According to PET-MAD-S 1.6 (machine-learned potential), half-Heusler HfNiSn ([111] axis strained uniaxially by -1.5%) (remark: without LO-TO splitting) has a top optical phonon of 239 cm-1. At the Tersoff (force field) level, ordered Si0.5Ge0.5 [Cm, monoclinic] (-0.8% equibiaxial strain in (010)) (remark: without LO-TO splitting) shows a top optical phonon of 521 cm-1. In experiments on Si0.5Ge0.5 (diamond-type random alloy, Fd-3m), the highest zone-centre phonon is 490 cm⁻¹ (film, 300 K, Raman scattering).